{"formula": "Ba2Au5Ga", "case": "(100)-oriented slab, ≈10-Å-thick layer with the outermost Au substituted by Cu, indices in the ordered crystal's lattice basis", "xc": "HSE", "remark": "doubtful: this k-mesh is coarse for a metal", "work function [eV]": 3.38}
{"formula": "YSc4AlN6(100) slab", "sg": "C2/m, #12", "case": "9.5 Å thick layer", "xc": "GGA-PBEsol", "electron affinity [eV]": 2.89}
{"formula": "Nb5Pd2", "sg": "I4/mmm, #139", "case": "neutral H interstitial defect (H_i), calculated in a cell of 35 atoms", "xc": "r²SCAN", "density of states within about 0.4 eV of the Fermi level [states/eV per atom]": 0.832}
{"formula": "CuAg3Ga2Al2Te8", "sg": "C2, #5", "xc": "evGW0@r2SCAN", "computed band gap [eV]": 0.98}
{"formula": "ruthenium(III) bromide (RuBr3)", "sg": "P6_3/mcm, #193", "case": "neutral Br self-interstitial (Br_i), calculated in a cell of 24 atoms", "xc": "r2SCAN+rVV10", "density of states within about 0.4 eV of the Fermi level [states/eV per atom]": 0.571}
{"formula": "VMoC(11-20) slab", "sg": "P3m1, #156", "case": "7.4 Å thick layer", "xc": "r2SCAN+SOC", "work function [eV]": 3.88}
{"formula": "KBiSeTe(11-20) slab", "sg": "R3m, #160", "case": "8.7 Å thick layer", "xc": "r2SCAN+D4", "computed smallest direct gap [eV]": 1.809}
{"formula": "Rb2PbO3", "sg": "Pnma, #62", "expt.": "volume = 20.16 Å³/atom (diffraction)", "xc": "HSE", "volume [Å³ per atom]": 20.5}
{"formula": "Sc3CAs", "sg": "Cmcm, #63", "xc": "HSEsol", "density of states within about 0.4 eV of the Fermi level [states/eV per atom]": 0.478}
{"formula": "nickel tungstate (NiWO4)", "sg": "P2/c, #13", "case": "Li dopant on a Ni site (Li_Ni), 1 out of 4", "xc": "GGA-PBEsol", "remark": "not the ground state; doubtful: two programs disagree under PBEsol", "net spin moment of the cell [μB]": 5}
{"formula": "niobium monoxide (NbO)", "sg": "Pm-3m, #221", "case": "C dopant on an O site (C_O), 1 out of 12", "xc": "WC", "remark": "doubtful: it includes the strain energy of another functional's geometry", "substitution energy [eV]": 4.53}
{"formula": "NiAgAl2(110) slab", "sg": "P4/mmm, #123", "case": "8.2 Å thick layer", "xc": "GGA-PBEsol", "computed band gap [eV]": 0.00}
{"formula": "Cu2HgSiSe2Te2", "sg": "C2, #5", "case": "S dopant on a Te site (S_Te), 1 out of 8", "xc": "vdW-DF2", "remark": "doubtful: it includes the strain energy of another functional's geometry", "substitution energy [eV]": -0.65}
{"formula": "BaInP(100) slab", "sg": "P4/nmm, #129", "case": "11.3 Å thick layer", "xc": "HSEsol+SOC", "work function [eV]": 3.35}
{"formula": "VSnS4", "sg": "Imma, #74", "xc": "GGA-PBEsol", "density of states within about 0.4 eV of the Fermi level [states/eV per atom]": 0.500, "spin polarisation near the Fermi level [%]": 27.55, "largest spin moment on one atom [μB]": 0.660}
{"formula": "CaPt2GaSn(100) slab", "sg": "P4/nmm, #129", "case": "8.5 Å thick layer", "xc": "r²SCAN", "mean distance to the nearest neighbour [Å]": 2.645, "distance between the film's outermost nuclei [Å]": 7.932, "shortest distance between two atoms [Å]": 2.478}